Simulation summary

Q: What does r²SCAN+rVV10 give for LiSrP (P6<sub>3</sub>/mmc)?
A: The change of the mean refractive index with pressure is 3.64 10⁻³ per GPa, the largest stress-optic coefficient is 7.82 per TPa, the largest acousto-optic figure of merit for longitudinal sound is 2.22 10⁻¹⁵ s³/kg and the largest Brillouin figure n⁷p²/ρv is 141 10⁻⁹ m² s/kg.

Task: estimate the the bands' velocities (r²SCAN, with PBEsol's spin-orbit correction) result for Hf<sub>2</sub>MoTe<sub>2</sub> (I4/mmm) (spin-orbit: if heavy).
Answer: plasma energy in r2SCAN, with any correction for spin-orbit coupling 2.58 eV

Task: estimate the r2SCAN result for Tl4PbBi3 (I4/mcm).
Answer: volume 32.1 Å³ per atom

Q: What does PBEsol give for LaTiSbO<sub>6</sub> (P6<sub>3</sub>22)?
A: The mean linear thermal expansion at 300 K in the full quasi-harmonic approximation by PBEsol is 4.8 10⁻⁶/K and the share of the positive part of the expansion at 300 K that modes with a negative Grüneisen parameter cancel, by PBEsol is 6 %.

Q: What does HSE06 give for La<sub>3</sub>Au<sub>3</sub>Bi<sub>3</sub>As (R3c)?
A: The net magnetic moment is 0.00 μB per atom.

Q: What does r²SCAN+U give for Ag<sub>5</sub>CuO<sub>8</sub> (P-1)?
A: The density is 6.92 g/cm³, the energy above competing phases is 33 meV/atom and the states at Fermi level is 0.38 per eV per atom.

Q: What does r2SCAN give for NiTaVO<sub>6</sub> (C2/m) (remark: without LO-TO splitting)?
A: The highest zone-center phonon frequency is 885 cm⁻¹.

Task: estimate the r²SCAN+U result for CuO (Pbam).
Answer: calculated band gap 0.87 eV

Q: What does r2SCAN give for MoOs<sub>3</sub> (Pmm2)?
A: The net magnetic moment is 0.00 μB per atom.

Task: estimate the HSE06 result for ordered Ga<sub>0.25</sub>Al<sub>0.75</sub>Se (P3m1).
Answer: calculated least direct gap 3.01 eV, calculated band gap with spin-orbit coupling 2.35 eV, density 3.50 g/cm³ and energy above competing phases 27 meV/atom

Q: What does r2SCAN give for the (10-11) surface of Hf2Mo3Si (P63/mmc)?
A: The surface energy is 2.56 J/m².

As measured, ThTl3 (Pm-3m) has a density of 13.11 g/cm³ (L12, 298 K, X-ray powder diffraction).
Q: What does r2SCAN give for ThTl3 (Pm-3m)?
A: The density is 12.66 g/cm³, the energy above competing phases is -62 meV/atom, the cohesive energy is 3.28 eV/atom and the states at Fermi level is 0.62 per eV per atom.

Q: What does r2SCAN give for Ba<sub>4</sub>ZrAs<sub>4</sub> (P2<sub>1</sub>/c)?
A: The volume is 36.8 Å³ per atom.

Task: estimate the r²SCAN+rVV10 result for (OF<sub>2</sub>)(SF<sub>6</sub>) (P-1).
Answer: formation energy -1.38 eV per atom

In experiments on NaVO3 (Cc), the volume is 13.74 Å³/atom (diffraction).
Task: estimate the r2SCAN result for α-NaVO<sub>3</sub>.
Answer: volume 13.8 Å³ per atom

Q: What does r2SCAN give for VS2 (I-4m2)?
A: The formation energy is -0.99 eV per atom.

Task: estimate the HSE06 result for PbHgSe2 (P3m1).
Answer: calculated band gap 1.01 eV

Task: estimate the r2SCAN result for Al<sub>4</sub>As<sub>2</sub>S<sub>3</sub> (Pca2<sub>1</sub>).
Answer: density 2.88 g/cm³, energy above competing phases 18 meV/atom and cohesive energy 4.17 eV/atom

Q: What does r²SCAN+rVV10 give for Na3TaSeS3 (R3c)?
A: The shear modulus is 12 GPa and the Young's modulus is 31 GPa.

Q: What does r2SCAN give for Sr<sub>2</sub>BiO<sub>4</sub> (Pbam)?
A: The least plasma energy over polarisations is 1.20 eV, the ratio of the second-greatest to the greatest of the three principal plasma energies is 0.53, the share of sunlight that a flat surface absorbs is 83 %, the transmittance of daylight through a film 10 nm thick is 87 %, the plasmonic quality −ε1/ε2 at 633 nm is 0.00 and the reflectance at 633 nm is 14 %.

Task: estimate the HSE06 result for AlGeSi2Te (R-3m).
Answer: calculated band gap 1.38 eV

Task: estimate the AMSET without the carriers' screening of phonons (r²SCAN's bands fitted to HSE06's, with spin-orbit coupling) result for ScGeAsTe4 (Pnma) (temperature: 900, bands: hse06, carriers: holes, doping: 19).
Answer: rate at which polar phonons scatter holes in the pure crystal at 900 K 88.6 per ps and Seebeck coefficient with 10¹⁹ holes per cm³ at 900 K by AMSET 257 μV/K

Q: What does r2SCAN give for a ZnSnP<sub>2</sub>(110) slab (Pna2<sub>1</sub>) (remark: may be polar)?
A: The surface energy is 0.75 J/m².

Task: estimate the r²SCAN+U+rVV10, with HSE06's ε∞ result for SrCu<sub>2</sub>O<sub>3</sub> (Cmmm).
Answer: highest vibration at Γ, with the longitudinal shift 701 cm⁻¹ and total width of the hyperbolic ranges 337 cm⁻¹

Q: What does r2SCAN give for chalcopyrite Ga<sub>0.5</sub>Al<sub>0.5</sub>P?
A: The volume is 20.4 Å³ per atom.

Q: What does Boltzmann equation in r²SCAN+rVV10 give for Pt7I8Br6 (Cmce) (temperature: 300) (remark: without scattering by electrons)?
A: The mean lattice thermal conductivity in r2SCAN at 300 K is 0.46 W/(m K), the lattice thermal conductivity in its worst direction at 300 K by the Boltzmann equation in r2SCAN is 0.32 W/(m K) and the ratio of the best direction's lattice thermal conductivity to the worst's at 300 K by the Boltzmann equation in r2SCAN is 1.88.

Q: What does r2SCAN give for Se<sub>3</sub>S (P3<sub>1</sub>21)?
A: The bulk modulus is 13 GPa.

Q: What does r2SCAN give for Ta4CN3 (Pm-3m)?
A: The root-mean-square Fermi velocity is 9.87 10⁵ m/s, the plasma frequency along a is 9.66 eV, the plasma frequency along b is 9.66 eV and the plasma frequency along c is 9.66 eV.

Q: What does r²SCAN+D4 give for IrAsS (R3m)?
A: The volume is 18.3 Å³ per atom.

Task: estimate the r2SCAN result for TiV<sub>2</sub>B<sub>4</sub> (Immm).
Answer: phonon-limited resistivity at 300 K along the best direction in r2SCAN 9.94 μΩ cm, ratio of the highest to the lowest resistivity by direction in r2SCAN 1.18, phonon-limited resistivity at 77 K by Ziman's formula 0.41 μΩ cm, rise of the phonon-limited resistivity with temperature at 300 K in r2SCAN 0.509 % per K, Drude lifetime of the electrons at 300 K in r2SCAN 40.1 fs and plasma energy in r2SCAN 3.33 eV

Q: What does r2SCAN give for clinopyroxene ZnSiO<sub>3</sub> (C2/c)?
A: The lattice thermal conductivity in its best direction at 300 K by the Boltzmann equation in r2SCAN is 5.54 W/(m K).

Q: What does HSE06 give for Na<sub>4</sub>BeN<sub>2</sub> (R-3m)?
A: The calculated least direct gap is 1.34 eV.